{"formula": "Ge1 Si11", "sg": "Pmm2, No. 25", "case": "under uniaxial strain of +2% in the [010] direction", "xc": "PBEsol", "average volume per atom [Å3/atom]": 20.6}
{"formula": "NbFe6Ge6", "sg": "P6/mmm", "case": "spins ferromagnetic", "xc": "PBE", "average volume per atom [Å3/atom]": 13.6, "experiment": "NbFe6Ge6 (P6/mmm): volume 13.40 Å³/atom (diffraction)"}
{"formula": "Mo1 Se4 W1", "sg": "P-6m2, No. 187", "case": "+1.5% equibiaxial strain in (0001)", "xc": "GFN1-xTB (tight binding)", "average volume per atom [Å3/atom]": 19.9}
{"formula": "Au1 Ir1 Mo6", "sg": "Pm-3, No. 200", "case": "+2% equibiaxial strain in (110)", "xc": "PBE", "average volume per atom [Å3/atom]": 16.1}
{"formula": "cubic SrSnO3", "case": "under uniaxial strain of -1% in the [001] direction", "xc": "PBE", "average volume per atom [Å3/atom]": 13.8, "experiment": "unstrained SrSnO3 (Pnma): volume 13.13 Å³/atom (diffraction)"}
{"formula": "Ge1 Hf1 Rh1", "sg": "P-62m, No. 189", "case": "+1.5% equibiaxial strain in (10-10)", "xc": "PBEsol", "average volume per atom [Å3/atom]": 16.3}
{"formula": "Li4 Sr1", "sg": "P63/mmc, No. 194", "case": "under uniaxial strain of +2.4% in the [0001] direction", "xc": "PET-OMat-S (machine-learned potential)", "average volume per atom [Å3/atom]": 27.6}
{"formula": "Al2 O6 Pb1 Zn1", "sg": "P-6m2, No. 187", "xc": "r2SCAN", "average volume per atom [Å3/atom]": 11.5}
{"formula": "C1 N1 Zr2", "sg": "P4/mmm, No. 123", "case": "under uniaxial strain of +1.5% in the [100] direction", "xc": "vdW-DF-cx", "average volume per atom [Å3/atom]": 12.5}
{"formula": "SnZn6O7", "sg": "Imm2", "xc": "MACE-MPA-0 (machine-learned potential)", "average volume per atom [Å3/atom]": 13.3}
{"formula": "39R-SiC", "xc": "SevenNet-l3i5+D3(BJ) (machine-learned potential)", "average volume per atom [Å3/atom]": 10.3, "experiment": "SiC (P3m1): volume 10.34 Å³/atom (diffraction)"}
{"formula": "Heusler VFe2Al", "xc": "TPSS", "average volume per atom [Å3/atom]": 11.3}